Computed values

formula	space group	case	theory	remark	highest optical phonon frequency at Γ [cm⁻¹]	experiment
AgAuNi2	Fm-3m	-	MACE-MPA-0 (machine-learned potential)	without LO-TO splitting	175	-
Cu2GaYTe4	P2/m	-	PBEsol	without LO-TO splitting	191	-
ZrGe	Cmcm	-	PET-OMAD-S (machine-learned potential)	without LO-TO splitting	248	-
Zn3CdO4	R3m	P = 3 GPa	r2SCAN	without LO-TO splitting	597	-
SrSiTeO6	P-6c2	-	MACE-MPA-0 (machine-learned potential)	without LO-TO splitting	754	-
SnTiSe2Te2	C2/m	-	optB88-vdW	without LO-TO splitting	238	-
CdLiRbO2	P3m1	-	MACE-MPA-0 (machine-learned potential)	without LO-TO splitting	467	-
Hg6S2Te3Se	P1	-	Stillinger-Weber (force field)	without LO-TO splitting	332	-
LiZnSO4F	C2/c	-	HSE06	without LO-TO splitting	1193	-
tetradymite-type Sb2SeTe2	-	-	MACE-MPA-0+D3(BJ) (machine-learned potential)	without LO-TO splitting	180	highest zone-centre phonon 168 cm⁻¹ (rhombohedral tetradymite-type, 300 K, polarised micro-Raman)
HgMg3S4	Cmmm	shear strain of +3.6% between the [100] and [010] directions	r2SCAN	without LO-TO splitting	320	-
SnYCsCl6	P312	-2.25% equibiaxial strain in (0001)	r2SCAN	without LO-TO splitting	256	-
Cu2Nb	I4/mmm	-	PBEsol	without LO-TO splitting	230	-
β-MoGe2	-	ε_[001] = +0.8%, uniaxial	r2SCAN	without LO-TO splitting	260	-
GaAlCu4S6	Cm	-1.2% equibiaxial strain in (001)	PET-OMAD-S (machine-learned potential)	without LO-TO splitting	439	-
Rb4ClBr3	Pm-3m	-	PET-MAD-S 1.6 (machine-learned potential)	without LO-TO splitting	100	-